Calculated properties

- ordered MgS0.5Se0.25Te0.25 (P3m1): DFT-PBE computed lowest direct band-gap energy E_dir 1.359 eV
- ordered Al0.25In0.75N (Cm), biaxially strained by -0.75% in the (010) plane: DFT-PBEsol computed lowest direct band-gap energy E_dir 0.458 eV
- alpha-germanium monosulfide: GW (G0W0@PBEsol) computed lowest direct band-gap energy E_dir 1.528 eV; vs experimental value: smallest direct gap 1.59 eV (single crystal, 295 K, photoreflectance)
- ordered Ge0.5Si0.5O2 (Cmmm), external pressure of 6 GPa: GW (G0W0@PBE) computed lowest direct band-gap energy E_dir 5.549 eV
- ordered PbS0.75Se0.25 (R-3m): DFT-r2SCAN computed lowest direct band-gap energy E_dir 0.678 eV
- zinc-blende aluminum arsenide (F-43m), biaxially strained by -3% in the (001) plane: DFT-PBE computed lowest direct band-gap energy E_dir 1.894 eV; vs experimental value: unstrained AlAs (F-43m): smallest direct gap 3.0 eV (approximate)
- ordered Sn0.125Si0.875C (Cm), sheared by +4.5% between the [001] and [010] axes: HSE06@PBE computed lowest direct band-gap energy E_dir 2.584 eV
- LiScF4 (lithium scandium tetrafluoride) (R-3m): DFT-r2SCAN computed lowest direct band-gap energy E_dir 6.562 eV
- CdS (cadmium sulfide) (P6_3mc), lattice parameters set to CdSe values: DFT-PBEsol computed lowest direct band-gap energy E_dir 0.766 eV; vs experimental value: unstrained CdS (P63mc): band gap 2.42 eV (bulk)
- ZrO2 (zirconia) (P4_2/nmc), biaxially strained by -1% in the (001) plane: GW (G0W0@PBE) computed lowest direct band-gap energy E_dir 5.662 eV; vs experimental value: ZrO2 (tetragonal, P42/nmc): smallest direct gap 5.87 eV (film, nanostructure, 5 nm layers in Al2O3 nanolaminate, Al2O3 absorption subtracted, optical transmission and reflection)
- Ca2Bi2Se5 (P-3m1): DFT-HSE06 computed lowest direct band-gap energy E_dir 1.380 eV
- GeBi2Te4, sheet, isotropic in-plane strain of +1%: DFT-HSE06 computed lowest direct band-gap energy E_dir 0.896 eV
- Al2PAs (R3m): PBE+D3(BJ) computed lowest direct band-gap energy E_dir 2.210 eV
- rock-salt NaBr (Fm-3m): rev-vdW-DF2 computed lowest direct band-gap energy E_dir 4.093 eV; vs experimental value: band gap 7.1 eV
- ordered CdSe0.5Te0.5 (P-4m2), biaxially strained by -2.4% in the (001) plane, cell otherwise fixed: AM05 computed lowest direct band-gap energy E_dir 0.552 eV
- HgZnS2 (Cm): HSE06@PBE computed lowest direct band-gap energy E_dir 1.455 eV
- SrMgGe (F-43m): DFT (LDA) computed lowest direct band-gap energy E_dir 0.929 eV
- HgSiO3 (C2/m): WC computed lowest direct band-gap energy E_dir 0.462 eV
- Al4PAs2Sb (Pmm2), on the lattice of Ga4PAs2Sb: DFT-HSE06 computed lowest direct band-gap energy E_dir 1.390 eV
- MgZn2O3 (P3m1): GW (G0W0@PBE) computed lowest direct band-gap energy E_dir 2.495 eV; vs experimental value: MgZn2O3 (alloy, P63mc): band gap 3.99 eV (film, optical transmission)
- ordered In0.5Ga0.5N (P3m1), uniaxially strained by -1.5% along [11-20]: GW (G0W0@PBE) computed lowest direct band-gap energy E_dir 0.824 eV; vs experimental value: In0.5Ga0.5N (alloy, wurtzite, P63mc): band gap 1.75 eV (film, 295 K, optical absorption)
- CuBr (copper(I) bromide), sheet: PBEsol+D3 computed lowest direct band-gap energy E_dir 1.980 eV
- Cs2AgTaS4 (Fddd), +3% uniaxial strain along [100], other dimensions held: AM05 computed lowest direct band-gap energy E_dir 2.756 eV
- KLaSn2O6 (P4/mmm), -3% uniaxial strain along [001]: DFT-PBEsol computed lowest direct band-gap energy E_dir 2.271 eV
- tetragonal lead titanate: GW (G0W0@LDA) computed lowest direct band-gap energy E_dir 3.770 eV
- Pb2SnTiO6 (P4mm), biaxially strained by +1% in the (001) plane: DFT-PBE computed lowest direct band-gap energy E_dir 2.290 eV
- ordered Sc0.5In0.25Al0.25N (Cmmm), uniaxially strained by +2% along [100]: LAK computed lowest direct band-gap energy E_dir 1.508 eV
- rock-salt rubidium iodide: GW (G0W0@PBE) computed lowest direct band-gap energy E_dir 5.977 eV; vs experimental value: band gap 6.0 eV (rocksalt, 80 K, direct, Γ15(3/2)-Γ1 interband threshold, optical absorption)
- GeO2 (germanium dioxide) (R32): r²SCAN+D3(BJ) computed lowest direct band-gap energy E_dir 3.801 eV; vs experimental value: GeO2 (rutile, P42/mnm): band gap 4.68 eV (10 K, optical absorption)
- GaAlSe3 (C2/m): HSE06@PBE computed lowest direct band-gap energy E_dir 0.909 eV
- Al6PAs5 (Pm), biaxially strained by -1.5% in the (001) plane: HSE06@PBE computed lowest direct band-gap energy E_dir 1.963 eV
- hexagonal boron nitride, sheared by +2.25% between the [11-20] and [1-100] axes: rSCAN computed lowest direct band-gap energy E_dir 4.076 eV; vs experimental value: BN (hexagonal (h-BN), P63/mmc): smallest direct gap 6.4 eV (film, 300 K, photocurrent spectroscopy)